formula & space group & system & theory & remark & volume [Å^3/atom] & measured \\
\hline
Zr₂NbC₂N & P3̄m1, #164 & - & r2SCAN & - & 12 & - \\
Sb2O3 & P21/c & -3.6% biaxial strain in the (010) plane & r2SCAN+D3(BJ) & doubtful: it relaxed to a cell whose proportions differ from the given one's by over 8% & 17 & unstrained Sb2O3 (Fd-3m): volume 17.34 Å³/atom (diffraction) \\
Y₄Ir₂AgAuC₂ & I4/mmm, #139 & - & MACE-MPA-0 (machine-learned potential) & - & 20 & - \\
FrRb₂TaO₄ & I4̄2m, #121 & - & LDA & - & 22 & - \\